Crystal  Symmetry  System  Functional  Remark  Calculated minimum direct band gap [eV]  experiment
monoclinic Ge₂O₆SSe  Pm  -  revPBE  -  2.828  -
vacancy-ordered double perovskite rubidium hexachloropalladate  -  -  HSE06@PBE  -  2.546  -
orthorhombic AsCa₃Sb  Pmm2  +1% biaxial strain in the (001) plane  GW (G0W0 from PBE)  -  1.617  -
tetragonal calcium hydride  P4₂/mnm  at 16 GPa  GW (G0W0 from PBE)  -  3.487  -
cubic perovskite lanthanum aluminate  -  -1.5% uniaxial strain along [111]  GW (G0W0 from PBE)  -  4.683  unstrained LaAlO3 (rhombohedral perovskite, R-3c): band gap 5.5 eV (single crystal, 300 K, VUV optical absorption)
Ga4Al2P3As3  P3m1  +1% uniaxial strain along [11-20]  HSE06@PBE  -  1.508  -
columbite magnesium niobate  -  -  GGA-PBEsol  -  3.649  optical gap 4.2 eV (single crystal, 15 K, optical absorption edge)
monoclinic Ga₂NbO₈Sb  Cm  -  r2SCAN meta-GGA  -  3.439  -
hexagonal LiSe  P6₃/mmc  -  GGA-PBE  doubtful: the gap is so narrow that the bands may be crossed or inverted  0.212  -
tetragonal F₄H₄InN  I4/mcm  -  PBE+D3(BJ)  -  4.056  -
HfWO5  Pmn21  at 4 GPa  TPSS  -  0.905  -
GeF2  P212121  +0.5% biaxial strain in the (100) plane  rev-vdW-DF2  -  4.389  -
rhombohedral ordered Sc₀.₅Al₀.₅N  R3m  +1.5% biaxial strain in the (10-10) plane  GGA-PBEsol  -  3.104  -
tetragonal germanium tetrafluoride  I4/mmm  at 2 GPa  PBE+D3(BJ)  -  3.774  -
beta-beryllium oxide  -  -  GGA-PBEsol  -  7.138  BeO (P63mc): band gap 10.5 eV (300 K, average over anisotropy)
defect chalcopyrite mercury gallium telluride  -  -  GW (G0W0 from PBE)  -  1.388  -
ordered WSe₁.₅Te₀.₅  -  2D sheet  HSE06 hybrid DFT  -  1.925  -
monoclinic ordered Sn₀.₂₅Si₀.₇₅O₂  C2  -  GGA-PBE  -  3.578  -
orthorhombic GeO₄Ti  Cmmm  -  GW (G0W0 from PBEsol)  -  2.809  -
trigonal Ge₂SbScTe₅  P3m1  +1.6% uniaxial strain along [1-100], other dimensions held  rSCAN  -  0.360  -
tetragonal ordered Mg₀.₅Zn₀.₅Te  P4̄m2  +3% biaxial strain in the (001) plane, other dimensions held  HSE06@PBE  -  2.122  -
orthorhombic ordered In₀.₂₅Al₀.₇₅As₀.₇₅Sb₀.₂₅  Ima2  -  GGA-PBEsol  -  0.569  -
trigonal magnesium orthosilicate  P3̄m1  -3% biaxial strain in the (10-10) plane  DFT-LDA  -  4.787  unstrained Mg2SiO4 (forsterite, Pnma): band gap 8.7 eV (300 K, normal-incidence specular reflectance)
orthorhombic ordered Ge₀.₇₅Si₀.₂₅O₂  Immm  -3.6% uniaxial strain along [100]  PBE0@PBE  -  4.950  -